Calculated properties

Calculations on Ba₂CaAg₂CuF₁₄ [C2/c, monoclinic] with r²SCAN+U yield an average volume per atom of 14.2 Å³ per atom.
Calculations on Na₂BaPbO₄ [I4̄2m, tetragonal] with DFT (r2SCAN) yield an average volume per atom of 16.6 Å³ per atom.
With DFT (r2SCAN), we obtain for YMg₂Pd₃ [P4/mmm, tetragonal] an average volume per atom of 17.7 Å³ per atom.
With DFT (r2SCAN), we obtain for rubidium tellurate [C2/m, monoclinic] an average volume per atom of 20.9 Å³ per atom.
Calculations on TaW₁₄Mo [Cmmm, orthorhombic] with DFT (r2SCAN) yield an average volume per atom of 16.0 Å³ per atom.
With DFT (r2SCAN), we obtain for Y₂RhIn₃ [Pmm2, orthorhombic] an average volume per atom of 23.9 Å³ per atom.
Calculations on C3H5N9O4 [P21/m] with r²SCAN+rVV10 yield an average volume per atom of 9.2 Å³ per atom. As measured, it has a volume of 9.85 Å³/atom (296 K, diffraction).
Calculations on Cs₂Zn₂PuTe₄ [C2/m, monoclinic] with r²SCAN+rVV10 yield an average volume per atom of 35.7 Å³ per atom.
With DFT (r2SCAN), we obtain for Zr2Co [I4/mcm] an average volume per atom of 18.6 Å³ per atom. As measured, Zr2Co (I4/mcm) has a volume of 18.62 Å³/atom (diffraction).
Calculations on KLiSiAs₂ [C2/m, monoclinic] with DFT (r2SCAN) yield an average volume per atom of 23.3 Å³ per atom.
Calculations on Sr₈In₂Al [Immm, orthorhombic] with DFT (r2SCAN) yield an average volume per atom of 39.8 Å³ per atom.
With DFT (r2SCAN), we obtain for RuIrGaAl [F4̄3m, cubic] an average volume per atom of 13.4 Å³ per atom.